Computed values

Calculations on Hf₂S₃Te [C2/m] (under uniaxial strain of -1% in the [010] direction) with rev-vdW-DF2 yield a cell volume per atom of 24.0 Å³/atom. With PET-MAD-S 1.6 (machine-learned potential), we obtain for InAu₂Sb [P4/mmm] (under uniaxial strain of +0.5% in the [100] direction) a cell volume per atom of 23.0 Å³/atom. With r2SCAN+SOC, we obtain for Pd4Ag2ZnGa [P4/mmm] a cell volume per atom of 15.1 Å³/atom. With CHGNet 0.3.0 (machine-learned potential), we obtain for Mg₂Cd₃Se₅ [I-4m2] a cell volume per atom of 29.0 Å³/atom. With r2SCAN, we obtain for LaPtInO6 [P312] a cell volume per atom of 14.3 Å³/atom. With r2SCAN-L, we obtain for Pd₇PbSb₂ [Fmmm] a cell volume per atom of 18.7 Å³/atom. With MACE-MPA-0 (machine-learned potential), we obtain for L21 Co₂MnGa a cell volume per atom of 11.8 Å³/atom. With PET-OMat-S (machine-learned potential), we obtain for Mo₅Ru₃Ni₂ [Cm] (under an applied pressure of 5 GPa) a cell volume per atom of 13.9 Å³/atom. Calculations on BaCdSbF [P4/nmm] with PBEsol+D3(BJ) yield a cell volume per atom of 23.9 Å³/atom. As measured, BaCdSbF (P4/nmm) has a volume of 25.53 Å³/atom (200 K, diffraction). Calculations on Cs3Au2I [P4/mmm] with r2SCAN yield a cell volume per atom of 42.6 Å³/atom. Calculations on gamma-Ba₄Ta₂O₉ [P6₃/m] (under uniaxial strain of +1.2% in the [1-100] direction) with PBEsol yield a cell volume per atom of 17.6 Å³/atom. As measured, unstrained Ba4Ta2O9 (P63/m) has a volume of 17.83 Å³/atom (diffraction). Calculations on trirutile MgBi₂O₆ with MACE-MPA-0 (machine-learned potential) yield a cell volume per atom of 13.4 Å³/atom.